First-principles data

Bi2Ti2O7 [I-42d] by a learned potential, on a structure that the potential relaxed and DFT didn't => volume of the MLFF-optimized structure without DFT optimization 12.66 A^3/atom, MLIP formation energy (MLIP-relaxed structure, no DFT relaxation) -2.330 eV atom⁻¹, machine-learned force field energy above the hull of competing phases (MLFF-optimised geometry, not optimised by DFT) 29 meV per atom
SrSnSe2 [R-3m] by r²SCAN+rVV10 => bulk modulus B 51 GPa
tetragonal CsCuGeSe3(101) [P4cc] by r2SCAN meta-GGA (remark: perhaps lowered by a distortion) => surface energy 0.22 J/m^2
Hf7ZrO16 [P-1], (-311) surface by r2SCAN meta-GGA => surface energy 1.45 J/m^2
Zn8Zr7TiN16 [Pm] by r2SCAN meta-GGA => G-modulus 46 GPa, elastic modulus (E) 126 GPa
MgBeGeSiN4 [Pc] by DD-r²SCANH with spin-orbit coupling => calculated band gap 6.17 eV
β-GeS2 [P21/c] by r²SCAN+rVV10 => magnetization M 0.00 Bohr magnetons per atom
tetragonal Ge3SiS8(111) [P-4] by r²SCAN+rVV10 => surface energy 0.63 J/m^2
DyBi2O4I [P4/mmm] by r2SCAN meta-GGA => volume 18.5 A^3/atom [measured: volume 18.23 Å³/atom (diffraction)]
Cs2GeCl2F2 [Pnma] by r²SCAN+rVV10 => formation enthalpy -2.32 eV atom⁻¹
cubic Ca2MgMoH6 [Fm-3m] by r2SCAN meta-GGA => magnetization M 0.00 Bohr magnetons per atom
Rb4Pt3S5 [R-3] by r2SCAN meta-GGA => G-modulus 7 GPa, elastic modulus (E) 20 GPa